Task: estimate the PBEsol result for WReSe4 (P-6m2).
Answer: electronic DOS in a window of about ±0.2 eV centered on the Fermi energy 0.554 states/eV per atom and largest atomic spin magnetic moment 0.001 μ_B

Task: estimate the LDA result for Sc4GaN5 (R3m) (cell parameters taken from In4GaN5).
Answer: calculated band gap 2.2 eV

Q: What does AM05 give for TiCo6Ge4Si2 (P-6m2)?
A: The ΔHf is -0.5 eV per atom.

Q: What does PBEsol give for manganese(II) sulfide (Cmc21) (sheared by +4.5% between the [100] and [010] axes)?
A: The calculated band gap is 1.1 eV.

Q: What does PBE give for Hf2MoWSi8 (C222) (cell parameters taken from Ti2MoWSi8)?
A: The calculated band gap is 0.0 eV.

Q: What does PET-OMat-S (machine-learned potential) give for ZnCu2 (I4/mmm)?
A: The ΔHf is -0.1 eV per atom.

Q: What does PBEsol give for zircon-type scandium phosphate?
A: The cell parameter a is 6.585 angstrom, the lattice constant c is 5.787 angstrom, the crystal density is 3.704 g/cm^3, the average nearest-neighbour interatomic distance is 1.646 angstrom, the shortest center-to-vertex distance in the P coordination polyhedron is 1.545 angstrom and the longest P–neighbour distance in the first coordination sphere is 1.545 angstrom.
Measurements on it find a = 6.574, c = 5.791 Å (diffraction) and a density of 3.7 g/cm³ (tetragonal).

Q: What does PBEsol give for PbHgZnS3 (P3m1)?
A: The volume per atom is 26 Å³ per atom.

Q: What does PBEsol give for iron (I4/mmm) (biaxially strained by -0.5% in the (001) plane)?
A: The net spin moment is 0.0 μB/atom.
Measurements on Fe (bct, I4/mmm) find a saturation moment per atom of 2.2 μB (40 K, 0.8 nm film on MgO(001), Au capped, polarised neutron reflection).

Task: estimate the PBEsol result for WMo5N6 (C2/m) (+1% uniaxial strain parallel to [001]).
Answer: longest W–neighbour distance in the first coordination sphere 2.159 angstrom and mean lateral strain ε_lat -0.270 %

Task: estimate the LDA result for GeSc2Te4 (R-3m).
Answer: volume per atom 29 Å³ per atom

Q: What does PBE give for In4NPSb2 (R3m)?
A: The electronic DOS in a window of about ±0.2 eV centered on the Fermi energy is 0.203 states/eV per atom.

Q: What does MACE-MPA-0 (machine-learned potential) give for ScTi3C4 (Cmmm) (remark: without LO-TO splitting)?
A: The highest Γ-point phonon frequency is 704 cm-1.

Task: estimate the rev-vdW-DF2 result for MoSnTe4 (P3m1).
Answer: electronic DOS in a window of about ±0.2 eV centered on the Fermi energy 0.638 states/eV per atom

Task: estimate the PBE result for Cr2O3 (R-3c).
Answer: largest atomic spin magnetic moment 2.814 μ_B
As measured, it has an ordered moment of 2.8 μB (for Cr, 4.2 K).

Q: What does PBEsol+U give for PbZnSSe (P3m1)?
A: The CBM effective mass is 0.41 mₑ.